Computed values

DFT-r2SCAN gives In2BiSb (P-4m2) an arithmetic mean of the Voigt and Reuss shear moduli of 19.27 GPa, a VRH Young's modulus of 49.74 GPa, a highest zone-center phonon frequency of the computed cell of 166.2 cm⁻¹, a mixing energy relative to InSb and InBi in the F-43m structure of 4.887 meV atom⁻¹, a Poisson's ratio ν_H in the Hill approximation of 0.291 and a v_L (polycrystal) of 3.217 km/s. WC gives SnIr3Ti3Li3Si2 (Imm2) (remark: doubtful: it includes the strain energy of another functional's geometry) a mixing energy relative to LiTiIrSn and LiTiIrSi in the F-43m structure of 10.98 meV atom⁻¹. PET-OMat-S (machine-learned potential) predicts that Al5Re (Amm2) has a volume of 15.1 Å³/atom. DFT-PBEsol gives Ga3InAs2N2 (Pm) a volume of 17.4 Å³/atom. DFT-PBEsol predicts that Al5Pt4Rh (P4/mmm) (lattice fixed to that of RhNi4Al5) has a DOS within ~0.2 eV of E_F of 0.377 states/eV per atom. DFT-PBEsol predicts that InRhIrHf (I-4m2) has a volume of 16.5 Å³/atom. EV93 predicts that CsIF6 (R-3m) has an average ε_∞ of 2.271, a polarization-averaged long-wavelength refractive index of 1.507 and a birefringence (n_e − n_o) of 0.023. DFT-r2SCAN gives ilmenite-type ZnTiO3 (R-3) a wavenumber of the lowest-lying optical phonon at the Brillouin zone centre (negative if imaginary) of 138.0 cm⁻¹, an average ε_∞ of 5.316, a polarization-averaged long-wavelength refractive index of 2.306 and a birefringence (n_e − n_o) of -0.226. In experiments on Mg3NSb (Pm-3m), the smallest direct gap is 1.3 eV (film, 295 K, optical absorption onset). DFT-HSE06 gives antiperovskite Mg3NSb (under biaxial strain of -1.6% in the (001) plane) (remark: doubtful: the k-points may have missed a band edge, or a crossing of bands) a computed bandgap energy of 1.41 eV. DFT (LDA) predicts that Co2Fe7 (P-31m) has a DOS within ~0.2 eV of E_F of 1.607 states/eV per atom. RS-DDH gives AgNa3Br3I (Cm) a computed bandgap energy of 5.63 eV. In experiments on TiO2 (P42/mnm), the highest zone-centre phonon is 828 cm⁻¹ (300 K, polarised Raman). PET-OMat-S (machine-learned potential) gives TiO2 (C2/m) (remark: without LO-TO splitting) a highest-frequency Γ mode without LO–TO splitting of 767 cm⁻¹.